DD-r2SCANH run on GaAl2PAs2 (P3m1, No. 156), at 2 GPa finished: calculated lowest direct bandgap = 2.566 eV
GFN1-xTB (tight binding) run on Sn2GeSi (P-4m2, No. 115), at 2 GPa finished: mean atomic volume = 27 Å³ per atom
HSE06+D3(BJ) run on skippenite (Bi2Se2Te) (R-3m), at 3 GPa finished: mean atomic volume = 27 Å³ per atom; vs expt.: Bi2Se2Te (R-3m) at ambient pressure: volume 29.43 Å³/atom (diffraction)
PET-OMat-S (machine-learned potential) run on Y2PtCu (Amm2) finished: softest optical mode frequency at q = 0 (negative if unstable) = 94.68 cm-1
SCAN run on CaZnGeH (P4/nmm, No. 129) (remark: doubtful: it includes the strain energy of another functional's geometry) finished: E_form = -0.5 eV/atom
r2SCAN-L run on W4VC5 (P-6m2, No. 187) finished: calculated energy band gap = 0.0 eV
r²SCAN run on InAlB2P4 (Pmm2), at 5 GPa finished: mean atomic volume = 16 Å³ per atom
LDA run on NbV2B6 (P6/mmm) finished: calculated energy band gap = 0.0 eV
r²SCAN run on Hf2Zr2C (P4/mmm) finished: intraband plasma frequency ω_p (isotropic average) = 3.627 eV, basal-plane Drude plasma energy ħω_p = 3.613 eV, c-axis Drude plasma frequency = 3.656 eV, ρ × λ (directional average) = 12.43 10⁻¹⁶ Ω m², bulk resistivity × MFP, basal plane = 12.77 10⁻¹⁶ Ω m², ρ_0 × λ (∥ c) = 11.79 10⁻¹⁶ Ω m²
HISS run on MnPt5 (Cmmm, No. 65), +2% biaxial strain in the (010) plane finished: calculated energy band gap = 0.0 eV
LDA run on K3ScCl6 (R-3, No. 148) finished: mean atomic volume = 28 Å³ per atom
HSE06 run on BaTeSe2 (P4mm, No. 99), -1% biaxial strain in the (001) plane (remark: doubtful: the k-mesh, or the interpolation on it, may be too coarse) finished: electronic density of states near the Fermi level (within about 0.2 eV) = 0.144 states/eV per atom
PET-OMat-S (machine-learned potential) run on CsYSTe (R3m, No. 160) (remark: without LO-TO splitting) finished: ω_max(Γ) = 223 cm-1
LDA run on TiRuC (Pmn21) finished: mean atomic volume = 11 Å³ per atom
PET-MAD-S 1.6 (machine-learned potential) run on LaIrZn (P-6m2, No. 187) finished: stiffness matrix element C11 = 112.9 GPa, stiffness matrix element C12 = 129.1 GPa, stiffness matrix element C13 = 51.85 GPa, stiffness matrix element C33 = 96.71 GPa, stiffness matrix element C44 = 18.77 GPa
PBEsol run on Ta2Sn (I4/mmm, No. 139) finished: bulk modulus B_0 = 179 GPa
PET-OMAD-S (machine-learned potential) run on CaIn4Sb2 (R-3m, No. 166) finished: softest optical mode frequency at q = 0 (negative if unstable) = 28.13 cm-1
HSE06 run on SrCuSeF (P4/nmm, No. 129), -2% uniaxial strain along [110] finished: calculated lowest direct bandgap = 2.435 eV, E_strained − E_unstrained = 1.546 meV atom⁻¹, uniaxial stress (tension positive) = -1.359 GPa; vs expt.: SrCuSeF (P4/nmm): band gap 2.8 eV (film, UV-vis-NIR optical transmission)
HSE06 run on YAuAg (Cmcm, No. 63) finished: E_form = -0.6 eV/atom
N12 run on MgCu2SiSe3Te (Cm) finished: E_form = -0.4 eV/atom
r²SCAN run on CsKBr2 (Fm-3m, No. 225) finished: E_form = -2.0 eV/atom
PBEsol run on TaZr4Zn3 (P4/mmm, No. 123) finished: E_form = -0.2 eV/atom
PBEsol run on HfSn2GeO8 (Pmmm, No. 47) (remark: doubtful) finished: ε_∞ (isotropic average) = 4.785, mean phonon thermal conductivity κ_ph at a temperature of 300 K = 17.32 W/m-K, isotopically pure lattice thermal conductivity κ_pure at 300 K, averaged over x, y and z = 17.60 W/m-K, orientationally averaged refractive index in the long-wavelength limit = 2.187
PBEsol+DMFT run on VAu (P4/mmm, No. 123) finished: largest lasting magnetic moment of any d shell in the paramagnetic regime = 1.078 Bohr magnetons, largest unscreened (instantaneous) d-shell local moment = 2.251 Bohr magnetons, QP mass enhancement = 2.006
r²SCAN run on H2MgO2 (Cm, No. 8) finished: mean atomic volume = 8 Å³ per atom; vs expt.: H2MgO2 (P-3m1): volume 8.20 Å³/atom (diffraction)
PBEsol run on Mn2CoIn (P4mm, No. 99) (remark: doubtful) finished: softest optical mode frequency at q = 0 (negative if unstable) = 141.8 cm-1
PBEsol run on Sc2InAl2N5 (R-3m, No. 166), at 8 GPa finished: calculated lowest direct bandgap = 1.619 eV
vdW-DF run on Ba2LaNbO6 (I4/m, No. 87) (remark: doubtful: it includes the strain energy of another functional's geometry) finished: E_form = -3.3 eV/atom
PBEsol run on Cs2AgAuTiS4 (C222, No. 21), at 0.5 GPa finished: mean atomic volume = 26 Å³ per atom
PBEsol+DMFT run on TiCoGe (P-62m), -1.2% uniaxial strain along [11-20] finished: calculated energy band gap = 0.0 eV
PBEsol run on Ba2PbSnSe3S (Pm, No. 6) finished: density ρ = 5.886 g/cm3, average distance from each atom to its closest neighbor = 2.999 angstrom, a-axis lattice constant = 7.647 angstrom, cell parameter along the b axis = 4.409 angstrom, c lattice constant = 7.725 angstrom, β (conventional cell) = 109.6 degrees
HLE16 run on CsKLi2Cl4 (Cmmm) finished: average electron effective mass = 0.66 m_0